Computed values

Rb4PtAs2 (R-3m) was studied in PBEsol, where its formation energy per atom equals -0.33 eV atom⁻¹. Within PBEsol+DMFT, PdPt₂Fe (Pmmm) is found to have a computed band gap Eg of 0.00 eV. Cs5KSb2 (P-6m2) was studied in HSE06, where its computed direct band gap equals 0.837 eV. SnLaO (P4/nmm) was studied in PBEsol+SOC, where its N(E) within ~0.2 eV of EF equals 0.236 states/eV per atom. Within PET-OMat-S (machine-learned potential), Sn₂Ni₃Cu₂ (C2/m) is found to have a wavenumber of the lowest-lying optical phonon at the Brillouin zone centre (negative if imaginary) of 50.72 1/cm. Within SCAN, calcium metaborate (CaB₂O₄) (Cccm) is found to have a computed direct band gap of 6.023 eV. Within vdW-DF3-opt1, Ir₂VTa₃ (Fmm2) is found to have a N(E) within ~0.2 eV of EF of 0.922 states/eV per atom. Within LAK, B₃AlN₂As₂ (Pm) is found to have an effective mass of electrons of 0.27 mₑ. In the lab, CuAu3 (Pm-3m) shows a volume of 17.07 Å³/atom (diffraction). CuAu₃ (Pmmn) was studied in PET-OMat-S (machine-learned potential), where its mean atomic volume equals 16.5 Å^3/atom. ordered Mg₀.₅Zn₀.₅O (I4̄2d) (+1.5% biaxial strain parallel to (001)) was studied in LDA, where its direction-averaged hole mass mh (harmonic mean) equals 0.908 mₑ, its E_strained − E_unstrained equals 1.298 meV/atom and its mean in-plane stress (negative in compression) equals 1.147 GPa. Within PBEsol, AgLi₂AsSeS₃ (Cm) (-2.4% biaxial strain parallel to (100)) is found to have a mean atomic volume of 20.7 Å^3/atom. chalcopyrite CdSiAs2 (I-42d) was studied in PBEsol, where its elastic stiffness c13 equals 54.18 GPa, its elastic stiffness c33 equals 86.87 GPa, its elastic stiffness c44 equals 44.07 GPa, its VRH Poisson's ratio equals 0.292, its polycrystalline P-wave velocity equals 4.657 km s⁻¹ and its polycrystalline shear wave velocity equals 2.523 km s⁻¹. Al₂WNb₃B₂ (P3m1) was studied in HSE06, where its mean atomic volume equals 14.7 Å^3/atom. Cd₃PbS₂Se₂ (R3m) was studied in r²SCAN, where its direction-averaged hole mass mh (harmonic mean) equals 0.722 mₑ. Within PBEsol, Fe2Co3Ga (P-3m1) (+2% biaxial strain in the (0001) plane) is found to have a mean atomic volume of 11.4 Å^3/atom. Ga₄CaO₇ (C2/c) (under uniaxial strain of +2.4% in the [100] direction, other dimensions fixed) was studied in PBEsol, where its E_strained − E_unstrained equals 3.139 meV/atom and its tension-positive uniaxial stress equals 3.441 GPa. Fe₉Hf₂Sc (R3̄m) (+1.5% biaxial strain parallel to (0001)) was studied in PET-OMat-S (machine-learned potential), where its mean atomic volume equals 13.8 Å^3/atom. Al₂AuAg₇Sb (Cm) was studied in r²SCAN, where its density equals 9.640 g/cm³, its mean nearest-neighbour distance equals 2.770 Å, its length of lattice vector a equals 14.77 Å, its unit-cell edge length b equals 4.072 Å, its lattice parameter c equals 6.736 Å and its cell angle beta (conventional cell) equals 106.5 degrees. Ag3AuCd2Ge2S4Se4 (C2) was studied in r²SCAN, where its formation energy per atom equals -0.37 eV atom⁻¹. Within HISS, CoMn₇ (R3̄m) is found to have a computed band gap Eg of 0.00 eV. Ni₃Pd₂PtFe₄ (P4mm) was studied in r²SCAN, where its elastic stiffness c13 equals 170.1 GPa, its elastic stiffness c33 equals 254.3 GPa, its elastic stiffness c44 equals 93.66 GPa, its largest local magnetic moment (spin contribution) equals 3.200 Bohr magnetons, its VRH Poisson's ratio equals 0.341 and its polycrystalline P-wave velocity equals 5.182 km s⁻¹. Within r2SCAN+D3(BJ), ordered SnS₁.₅Se₀.₅ (P3m1) is found to have a direction-averaged hole mass mh (harmonic mean) of 0.515 mₑ. SnCd5Se5Te (P2/m) (at 3 GPa) was studied in r²SCAN, where its N(E) within ~0.4 eV of EF equals 0.111 states/eV per atom. BiHg₃I₃ (Pm) (uniaxial [010] strain of -1.5%) was studied in r²SCAN, where its E_strained − E_unstrained equals 0.457 meV/atom and its tension-positive uniaxial stress equals -0.232 GPa. Al₈Y₃Ca (R3m) was studied in OFR2, where its N(E) within ~0.4 eV of EF equals 0.529 states/eV per atom. RhSn4 (P3121) (at 1 GPa) was studied in PET-OMAD-S (machine-learned potential), where its mean atomic volume equals 22.4 Å^3/atom. Ni₃PdCo₂ (P2/m) was studied in MACE-MPA-0 (machine-learned potential), where its wavenumber of the lowest-lying optical phonon at the Brillouin zone centre (negative if imaginary) equals 103.0 1/cm. YbI2 (Pnma) (on the lattice of EuI2) was studied in PBEsol (remark: doubtful), where its direction-averaged hole mass mh (harmonic mean) equals 8.491 mₑ. Cs4MgCdGe2 (C2/m) (on the lattice of Cs4MgCdPb2) was studied in PET-MAD-S 1.6+D3(BJ) (machine-learned potential), where its compression modulus equals 5 GPa. Within PBEsol, YLaNa₂Se₄ (P2/m) is found to have a polycrystalline shear wave velocity of 2.253 km s⁻¹ and a θD from the mean sound velocity of 250.2 K. Within PET-OMAD-S (machine-learned potential), Al₄Ga₂N₃As₃ (P3m1) (uniaxial [11̄00] strain of -1.6%) is found to have a mean atomic volume of 16.1 Å^3/atom. CaCu2Te2 (P-3m1) was studied in PBEsol (remark: doubtful: the cell is unstable against strain in DFT), where its elastic stiffness c11 equals 88.97 GPa, its elastic stiffness c12 equals 49.99 GPa, its elastic stiffness c13 equals 39.96 GPa, its elastic stiffness c33 equals 90.08 GPa and its elastic stiffness c44 equals -65.10 GPa.